DFT results

Within hybrid DFT (HSE06), ordered Sn0.625Si0.375 (space group P-43m, #215) is found to have a computed minimum direct band gap of 0.341 eV. Within GW (G0W0@PBE), the barium zirconium titanium oxide Ba2ZrTiO6 (space group Fm-3m, #225) (+1.5% biaxial strain in the (001) plane) is found to have a computed minimum direct band gap of 3.653 eV. the Rb-Mg-Bi compound RbMgBi (space group P4/nmm, #129) was studied in PBE0, where its computed minimum direct band gap equals 1.567 eV. Within PBE0@PBE, cubic BaSnO3 (+0.5% uniaxial strain along [111]) is found to have a computed minimum direct band gap of 3.683 eV. When unstrained BaSnO3 (cubic perovskite, Pm-3m) is measured, the smallest direct gap is 3.57 eV (single crystal, 300 K, STEM-EELS). the aluminum nitride AlN (space group F-43m, #216) was studied in GW (G0W0@PBE), where its computed minimum direct band gap equals 5.379 eV. Experimentally, AlN (F-43m) has a smallest direct gap of 5.93 eV (film, spectroscopic ellipsometry). Na3BrI2 (space group P4/mmm, #123) was studied in HSE06@PBE, where its computed minimum direct band gap equals 3.428 eV. the scandium indium oxide ScInO3 (space group R32, #155) (at 4 GPa) was studied in optB88-vdW, where its computed minimum direct band gap equals 3.299 eV. ordered Sc0.5In0.5N (space group R-3m, #166) was studied in HSEsol, where its computed minimum direct band gap equals 3.724 eV. Within DFT (r2SCAN), TiSiO4 (space group C2) (at 4 GPa) is found to have a computed minimum direct band gap of 4.490 eV. ordered Ge1.5Si1.5N4 (space group P-6, #174) (-2% biaxial strain in the (0001) plane) was studied in LAK, where its computed minimum direct band gap equals 4.463 eV. Within PBE0, AlSb (space group F-43m) (-0.8% uniaxial strain along [110]) is found to have a computed minimum direct band gap of 2.772 eV. As measured, unstrained AlSb (F-43m) has a smallest direct gap of 2.3 eV. anti-CdCl2-type Cs2O (-0.75% biaxial strain in the (0001) plane) was studied in DFT (r2SCAN), where its computed minimum direct band gap equals 1.837 eV. Experimentally, unstrained Cs2O (R-3m) has a smallest direct gap of 2.2 eV (powder, 4.2 K, optical absorption). SnSi2O6 (space group C2, #5) (-1.2% biaxial strain in the (010) plane) was studied in mBJ, where its computed minimum direct band gap equals 5.515 eV. Within vdW-DF-cx, the barium strontium tin oxide BaSr2Sn3O9 (space group P4/mmm, #123) is found to have a computed minimum direct band gap of 1.586 eV. cinnabar-type HgSe (space group P3221) (+1.5% biaxial strain in the (0001) plane) was studied in GW (G0W0@PBE), where its computed minimum direct band gap equals 1.282 eV. When unstrained HgSe (F-43m) is measured, the band gap is 0.0 eV (zero-gap material). epsilon-InSe (space group P-6m2) (-3% biaxial strain in the (0001) plane) was studied in HSE03, where its computed minimum direct band gap equals 1.474 eV. As measured, unstrained InSe (P-6m2) has a band gap of 1.31 eV (4 K, near-band-edge photoluminescence peak). Within DFT (PBEsol), Y2ScBiO6 (space group R3) is found to have a computed minimum direct band gap of 3.200 eV. Within HSE06@PBE, the yttrium indium gallium nitride YInGaN3 (space group C2/m, #12) is found to have a computed minimum direct band gap of 1.854 eV. ordered In0.625Sc0.375N (space group Cmm2, #35) was studied in optB88-vdW, where its computed minimum direct band gap equals 0.966 eV. BaFCl (space group F-43m, #216) was studied in HSE06@PBE, where its computed minimum direct band gap equals 8.034 eV. SiGe2N4 (space group P21/m, #11) (+3% biaxial strain in the (010) plane) was studied in mBJ, where its computed minimum direct band gap equals 3.482 eV. Within GW (G0W0@PBEsol), GaAl2N3 (space group P63mc) is found to have a computed minimum direct band gap of 4.669 eV. In experiments on GaAl2N3 (alloy, P63mc), the band gap is 4.87 eV (film, optical transmittance and reflectance). Within hybrid DFT (HSE06), wurtzite GaAs (+2.4% uniaxial strain along [11-20]) is found to have a computed minimum direct band gap of 0.760 eV. In the lab, unstrained GaAs (zincblende, F-43m) shows a band gap of 1.42 eV (300 K, spectroscopic ellipsometry). Al3P2As (space group P3m1, #156) was studied in HSE03, where its computed minimum direct band gap equals 2.953 eV.